First-principles data

According to SevenNet-l3i5 (machine-learned potential), Sc2Hf2O7 in Fd-3m (remark: without LO-TO splitting) has a highest zone-center phonon frequency of 795 cm⁻¹.

At the vdW-DF-cx level, MgIn2 in I4/mmm (+4.5% uniaxial strain along [110], other dimensions held) (remark: doubtful: the differences between the cells may be largely numerical noise or rounding; without LO-TO splitting) shows a highest zone-center phonon frequency of 184 cm⁻¹.

According to SevenNet-l3i5 (machine-learned potential), Hf5Fe in C2/m (remark: without LO-TO splitting) has a highest zone-center phonon frequency of 224 cm⁻¹.

At the SevenNet-0 (machine-learned potential) level, Fe₄PtCo₃ in C2/m, no. 12 (remark: without LO-TO splitting) shows a highest zone-center phonon frequency of 230 cm⁻¹.

At the r²SCAN level, La4ScSbSe2 in P2/m (remark: without LO-TO splitting) shows a highest zone-center phonon frequency of 183 cm⁻¹.

At the PET-OMAD-S+D3(BJ) (machine-learned potential) level, C12H10N2Te2 in P1 (remark: without LO-TO splitting) shows a highest zone-center phonon frequency of 3027 cm⁻¹.

According to PET-OMAD-S (machine-learned potential), Sb₂PBi in I4̄2d, no. 122 (remark: without LO-TO splitting) has a highest zone-center phonon frequency of 169 cm⁻¹.

According to PET-OMat-S (machine-learned potential), NiCo₂Ge₂ in Pmma, no. 51 (remark: without LO-TO splitting) has a highest zone-center phonon frequency of 329 cm⁻¹.

According to rVV10, C₃₄H₂₈N₄ in C2/m, no. 12 (remark: without LO-TO splitting) has a highest zone-center phonon frequency of 3147 cm⁻¹.

According to PET-OMat-S (machine-learned potential), Zr₂NiGa₃ in R3̄m, no. 166 (remark: without LO-TO splitting) has a highest zone-center phonon frequency of 283 cm⁻¹.

According to rVV10, C₂₂H₁₂N₂O₂S in P1̄, no. 2 (P = 4 GPa) (remark: without LO-TO splitting) has a highest zone-center phonon frequency of 3221 cm⁻¹.

According to MACE-MPA-0 (machine-learned potential), Ag₂MgC₂O₆ in R3̄, no. 148 (remark: without LO-TO splitting) has a highest zone-center phonon frequency of 1356 cm⁻¹.

At the MACE-MPA-0 (machine-learned potential) level, Mg₃HfAu₄ in P4/mmm, no. 123 (remark: without LO-TO splitting) shows a highest zone-center phonon frequency of 250 cm⁻¹.

At the MACE-MPA-0 (machine-learned potential) level, TaWNiAl5 in Pmm2 (remark: without LO-TO splitting) shows a highest zone-center phonon frequency of 386 cm⁻¹.

At the r²SCAN+D3(BJ) level, C₈H₇BrO₂ in P1̄, no. 2 (P = 4 GPa) (remark: without LO-TO splitting) shows a highest zone-center phonon frequency of 3246 cm⁻¹.

According to LDA, ZnIn2Se4 in P-42m (remark: without LO-TO splitting) has a highest zone-center phonon frequency of 226 cm⁻¹.

According to rVV10, HfReS₂Se₂ in P3̄m1, no. 164 (remark: without LO-TO splitting) has a highest zone-center phonon frequency of 321 cm⁻¹.

According to SOGGA11, B1 yttrium monosulfide (remark: without LO-TO splitting) has a highest zone-center phonon frequency of 291 cm⁻¹.

At the HSE12s level, LuPt₂Al in Fm3̄m, no. 225 (remark: without LO-TO splitting) shows a highest zone-center phonon frequency of 206 cm⁻¹.

At the PET-OMat-S (machine-learned potential) level, CsTaBr6 in C2/m (remark: without LO-TO splitting) shows a highest zone-center phonon frequency of 216 cm⁻¹.

According to PET-MAD-S 1.6 (machine-learned potential), In₂Ga₄PSb₅ in P3m1, no. 156 (remark: without LO-TO splitting) has a highest zone-center phonon frequency of 312 cm⁻¹.

At the MEAM (force field) level, TiNi5 in P63/mmc (remark: without LO-TO splitting) shows a highest zone-center phonon frequency of 442 cm⁻¹.

At the r²SCAN level, Li₂Nb₂Se₃S in P3m1, no. 156 (remark: without LO-TO splitting) shows a highest zone-center phonon frequency of 422 cm⁻¹.

At the PET-OMAD-S+D3(BJ) (machine-learned potential) level, C₄H₈N₂OS in P2₁/c, no. 14 (remark: doubtful: it relaxed to a cell whose proportions differ from the given one's by over 8%; without LO-TO splitting) shows a highest zone-center phonon frequency of 3317 cm⁻¹.

At the LDA level, HgZnS2 in P63mc (remark: without LO-TO splitting) shows a highest zone-center phonon frequency of 344 cm⁻¹.

According to rVV10, C₇H₁₀O₅ in P2₁, no. 4 (P = 1 GPa) (remark: without LO-TO splitting) has a highest zone-center phonon frequency of 3155 cm⁻¹.

According to MACE-MPA-0 (machine-learned potential), Sc₂TaMn₂ in Cmmm, no. 65 (remark: without LO-TO splitting) has a highest zone-center phonon frequency of 238 cm⁻¹.

According to PET-OMAD-S (machine-learned potential), Zr₂Nb₄TaMoGe₄ in I4mm, no. 107 (remark: without LO-TO splitting) has a highest zone-center phonon frequency of 297 cm⁻¹.

At the PET-OMat-S (machine-learned potential) level, SrHg₂Sn₂ in P2₁/m, no. 11 (remark: without LO-TO splitting) shows a highest zone-center phonon frequency of 144 cm⁻¹.

According to GGA-PBEsol, 3R-copper indium oxide (under uniaxial strain of -1.5% in the [11̄00] direction) (remark: without LO-TO splitting) has a highest zone-center phonon frequency of 658 cm⁻¹. Measurements on unstrained CuInO2 (3-layer polytype, R-3m) find a highest zone-centre phonon of 678 cm⁻¹ (powder, Raman).

According to GGA-PBEsol, Ca3SbBrCl2 in P4/mmm (remark: without LO-TO splitting) has a highest zone-center phonon frequency of 266 cm⁻¹.

According to PET-OMat-S (machine-learned potential), PdPt₆ in C2/m, no. 12 (remark: without LO-TO splitting) has a highest zone-center phonon frequency of 191 cm⁻¹.